DFT results

crystal, symmetry, system, functional, remark, result, experiment
K5AuAs2, R-3m, -, DFT (r2SCAN), -, elastic constant C33 54.16 GPa; elastic constant C44 4.09 GPa; ν (Hill average) 0.323; longitudinal sound speed in the polycrystalline material 3.032 km s⁻¹; polycrystalline transverse sound velocity 1.551 km s⁻¹; Debye temperature from elastic wave velocities 163.4 K, -
B2 VRu, #221, -, DFT (r2SCAN), -, length of lattice vector a 2.986 Å; density 9.479 g cm⁻³; nearest-neighbor distance averaged over all atoms 2.586 Å; shortest V nearest-neighbour distance 2.586 Å; maximum distance from V to its first-shell neighbors 2.586 Å, "a = 3.003 Å (polycrystal, X-ray diffraction)"
Sr3Ag2Zn2P4, P-3m1, +2.4% biaxial strain in the (10-10) plane, DFT (LDA), -, density of states N(E) averaged over approximately EF ± 0.4 eV 0.102 states/eV per atom, -
La2 Si1 Zn1, #123, -, RPA@r2SCAN, doubtful: it includes the strain energy of another functional's geometry, heat of formation -0.4 eV/atom, -
Al1 In3 Sb4, #15, -, optPBE-vdW, doubtful: it includes the strain energy of another functional's geometry, total energy with respect to the C2/m configuration with 42% unlike-atom pairs 2.657 meV atom⁻¹, -
TlCuGa2Te4, I-42m, -, PET-OMat-S (machine-learned potential), without LO-TO splitting, top zone-centre optical mode 166 cm⁻¹, -
WSe2, P-6m2, at 4 GPa, rev-vdW-DF2, -, hole effective mass (harmonic mean over directions) 1.130 m_0, "WSe2 (monolayer, P63/mmc): hole mass 0.45 m_e (monolayer, temperature dependence of Shubnikov-de Haas oscillation amplitude)"
C4 Ta1 V5, #83, -, hybrid DFT (HSE06), -, density of states N(E) averaged over approximately EF ± 0.2 eV 0.352 states/eV per atom, -
Ga1 O4 V1, #30, -, DFT (r2SCAN), -, Voigt–Reuss–Hill shear modulus 78.05 GPa; Young's modulus E in the Hill approximation 207.5 GPa; ν (Hill average) 0.329; longitudinal sound speed in the polycrystalline material 7.666 km s⁻¹; polycrystalline transverse sound velocity 3.869 km s⁻¹, -
Cd1 S1 Se4 Zn4, #119, -, Stillinger-Weber (force field), -, elastic constant C44 35.43 GPa; ν (Hill average) 0.301; longitudinal sound speed in the polycrystalline material 4.571 km s⁻¹; polycrystalline transverse sound velocity 2.437 km s⁻¹; Debye temperature from elastic wave velocities 284.4 K, -
In1 Pd2 Pt5, #139, -, MACE-MPA-0 (machine-learned potential), -, average volume per atom 16 A^3/atom, -
K2 Ni1 O4 Pb1, #10, opposite spins on successive (010) layers, hybrid DFT (HSE06), -, net magnetic moment μ 0.0 μ_B/atom, -